DFT results

crystal & symmetry & system & theory & remark & result & expt. \\
\hline
Ni2 O8 Si2 Ti1 & Pc, No. 7 & - & r2SCAN+U & - & net magnetization 0.00 μB per atom & - \\
Zr2GeO6 & C2/c & - & r2SCAN & - & net magnetization 0.00 μB per atom & - \\
α-Bi$_2$O$_2$(SeO$_3$) & - & - & r2SCAN+rVV10 & - & cell volume per atom 15.7 Å3/atom & volume 15.91 Å³/atom (293 K, diffraction) \\
MgZn2As2 & P-3m1 & - & HSE06 & - & cell volume per atom 19.2 Å3/atom & - \\
Cu1 O3 Ta1 & C2/m, No. 12 & - & r2SCAN+U+rVV10 & - & formation energy from the elements -2.33 eV atom⁻¹ & - \\
spinel ZnSc$_2$Se$_4$ & - & - & r2SCAN+rVV10 & - & density 4.76 g/cm3; energy above the convex hull of competing phases 14 meV per atom; E$_{coh}$ 4.62 eV atom⁻¹ & - \\
Ti3NbC4 & Cmmm & - & r2SCAN & −0.41 eV on another face & adsorption energy E$_{ads}$ of H at the r2SCAN level -0.16 eV & - \\
Al5 Mg1 Mn8 S1 & I4/mmm, No. 139 & - & r2SCAN & - & G-modulus 59 GPa; elastic modulus 144 GPa & - \\
C1 La11 Ru36 Si23 Y1 & Amm2, No. 38 & - & r2SCAN & - & cell volume per atom 16.5 Å3/atom & - \\
lithium aluminum telluride(0 1 0) surface & Pna2$_1$, No. 33 & against: water & r2SCAN+rVV10 & - & ionisation energy I at the semilocal level 5.81 eV; electron affinity (semilocal DFT) 3.15 eV & - \\
Ba1 Cu2 Ge1 S2 Se2 & Ama2, No. 40 & - & DD-r2SCANH with spin-orbit coupling & - & bandgap difference (lowest direct − fundamental, DD-r2SCANH) 0.20 eV & - \\
Cu1 Li1 S3 Si1 & P4$_2$/mnm, No. 136 & - & r2SCAN+rVV10 & - & formation energy from the elements -0.72 eV atom⁻¹ & - \\
Bi5 Ga1 Ge1 O21 Si5 & P1, No. 1 & - & B3LYP & - & calculated band gap E$_g$ 4.27 eV & - \\
O12 Sc5 W2 & C2/m, No. 12 & - & PBE0 & - & cell volume per atom 11.4 Å3/atom & - \\
Al2 N4 Sn1 Zn1 & I$\bar{4}$, No. 82 & - & r2SCAN & - & cell volume per atom 11.8 Å3/atom & - \\
Cs1 P3 Si2 & P$\bar{4}$m2, No. 115 & - & r2SCAN+rVV10 & - & formation energy from the elements -0.41 eV atom⁻¹ & - \\